Simulation summary

| compound | space group | case | method | remark | result | observed |
|---|---|---|---|---|---|---|
| AuPdIn | F4̄3m, no. 216 | - | GGA-PBE | - | lowest optical phonon at the zone centre (negative if imaginary) 102.5 cm⁻¹ | - |
| TaMoN2 | P63/mmc | - | GGA-PBEsol | without LO-TO splitting | highest zone-center phonon frequency 638 cm-1 | - |
| AgPdSn₂ | P3̄m1, no. 164 | - | MACE-MPA-0 (machine-learned potential) | - | volume 22.5 Å³/atom | - |
| MoRu₃ | P6̄m2, no. 187 | - | GGA-PBEsol | - | lattice constant a 2.714 Å; lattice constant c 8.667 Å; density 11.99 g/cm³; mean distance to the nearest neighbour 2.654 Å | - |
| wurtzite GaN | P63mc | -3% uniaxial strain along [0001] | GGA-PBEsol | doubtful | mean transverse strain 0.666 % | - |
| AlAs (aluminium arsenide) | - | [111] axis strained uniaxially by -1% | GW (G₀W₀@PBE) | - | computed band gap 1.93 eV | unstrained AlAs (zinc blende, F-43m): band gap 2.2 eV (300 K) |
| H2CdO2 | P-3m1 | -1% biaxial strain in the (0001) plane | PBE+D3(BJ) | - | shear modulus (Hill average) 23.76 GPa; Young's modulus (Hill average) 61.85 GPa; elastic constant C11 113.6 GPa; elastic constant C12 57.42 GPa; elastic constant C13 25.79 GPa | - |
| NiAs-type palladium monotelluride | - | (0001) biaxial strain, ε = +1.5% | PET-MAD-S 1.6 (machine-learned potential) | - | volume 22.2 Å³/atom | unstrained PdTe (P63/mmc): volume 21.17 Å³/atom (diffraction) |
| NaHF2 | R-3m | - | GGA-PBEsol | - | volume 11.9 Å³/atom | volume 11.98 Å³/atom (diffraction) |
| zinc blende boron monoarsenide | - | at a pressure of 3 GPa | GGA-PBE | without LO-TO splitting | highest zone-center phonon frequency 694 cm-1 | BAs (zinc blende, F-43m) at ambient pressure: highest zone-centre phonon 698 cm⁻¹ (single crystal, 294 K, Raman spectroscopy) |
| GaAs (gallium monoarsenide) | - | - | PBE0@PBE | - | computed band gap 1.92 eV | band gap 1.42 eV (298 K, direct) |
| CaF2-type platinum dialuminide | - | in the unit cell of PtGa₂ | GGA-PBEsol | - | phonon-limited resistivity at 300 K 6.9 μΩ cm | - |
| rock salt calcium monosulfide | - | (111) biaxial strain, ε = +1.6% | GGA-PBEsol | - | volume 22.9 Å³/atom | unstrained CaS (Fm-3m): volume 23.03 Å³/atom (diffraction) |
| Ti₂RuC | P6₃/mmc, no. 194 | - | MACE-MPA-0 (machine-learned potential) | - | volume 12.7 Å³/atom | - |
| zinc blende beryllium telluride | - | - | PBE+D4 | - | computed band gap 1.93 eV | band gap 2.8 eV (indirect) |
| B2 TiOs | - | - | r²SCAN | - | volume 14.6 Å³/atom | volume 14.47 Å³/atom (diffraction) |
| wurtzite InN | P63mc | - | PBE+D4 | - | volume 15.7 Å³/atom | volume 15.39 Å³/atom (diffraction) |
| HfZr₂N₃ | I4/mmm, no. 139 | - | optB88-vdW | - | formation energy -1.98 eV/atom | - |
| D022 titanium trialuminide | I4/mmm, no. 139 | at a pressure of 1.5 GPa | GGA-PBE | - | volume 15.7 Å³/atom | - |
| CaPd₂Si₂ | I4/mmm, no. 139 | - | GGA-PBEsol | - | lowest optical phonon at the zone centre (negative if imaginary) 115.2 cm⁻¹ | - |
| Os | P63/mmc | -0.8% biaxial strain in the (0001) plane | r²SCAN | - | resistivity from phonons at 300 K (in the basal plane) 7.817 μΩ cm; resistivity from phonons at 300 K (along c) 5.609 μΩ cm; electron-phonon coupling constant λ 0.429; electrons' mean free path at 300 K 8.706 nm | unstrained Os (P63/mmc): electron–phonon coupling constant 0.39 (by McMillan's formula); unstrained Os (hcp, P63/mmc): resistivity 9.66 μΩ cm (298 K); unstrained Os (hexagonal close packed, P63/mmc): resistivity 9.5 μΩ cm (293 K) |
| ordered Sn₀.₂₅Si₀.₇₅ | P3m1, no. 156 | - | r²SCAN | - | volume 23.5 Å³/atom | - |
| C15 LaNi₂ | - | - | PET-OMAD-S (machine-learned potential) | - | volume 15.8 Å³/atom | volume 15.86 Å³/atom (diffraction) |
| tetragonal PbTiO3 | P4mm | -0.8% biaxial strain in the (001) plane | GGA-PBEsol | - | energy relative to the unstrained cell 0.449 meV/atom; mean in-plane stress, positive in tension -0.706 GPa | - |